Computed values

CsPbBrCl2 (Pmn21) by r2SCAN0 => calculated band-gap energy 5.0 eV; vs expt.: CsPbBrCl2 (alloy, Pnma): band gap 2.88 eV
FeCoO2 (P4/mmm, #123) by MACE-MPA-0 (machine-learned potential) (remark: not the ground state) => wavenumber of the lowest-lying optical phonon at the Brillouin zone centre (negative if imaginary) 138.4 cm-1
willemite-II trisilicon tetranitride (I-43d, #220) by HSE06+D3(BJ) => calculated maximum bandgap in the neighbourhood of the Fermi energy 5.534 eV, calculated highest occupied to lowest unoccupied eigenvalue gap 5.534 eV; vs expt.: Si3N4 (amorphous): band gap 5.0 eV (298 K)
MgAlB4 (Immm), neutral B vacancy, 24-atom cell, from the pure elements by PET-OMAD-S (machine-learned potential) => formation energy 2.4 eV
CoAgCu3 (Imm2, #44), (010) facet, 7.2 Å thick by revPBE (remark: doubtful: it includes the strain energy of another functional's geometry) => surface energy σ 1.4 J/m^2
TiTaSi2 (P-6m2, #187) by PET-OMAD-S (machine-learned potential) => bulk modulus B 162 GPa
SnPtS4 (P-3m1, #164), Sb_Pt, on 1 of 4 sublattice sites by rVV10 (remark: doubtful) => total spin moment ms of the cell 0.297 μB, highest spin magnetic moment among all atomic sites 0.025 μB
Ga2Al2GeO8 (C2/m, #12), (001) facet, 7.6 Å thick by MACE-MPA-0+D3(BJ) (machine-learned potential) => surface energy σ 1.4 J/m^2